SnF2 (space group P4_12_12), (110) plane strained biaxially by +1% / DFT-PBE / static relative permittivity: 13.6
rutile-type ZnF2, ε_[100] = -0.8%, uniaxial / DFT-PBEsol / static relative permittivity: 7.8
HfSiO4 (space group P2) / DFT-PBEsol / static relative permittivity: 6.1 [measured: HfSiO4 (I41/amd): static permittivity 9.71 (powder, LCR meter at 1 MHz)]
ordered Ga0.4Al0.6As (space group I-4m2), under biaxial strain of +1.6% in the (001) plane, other dimensions fixed / DFT-PBE (remark: doubtful) / static relative permittivity: 14.5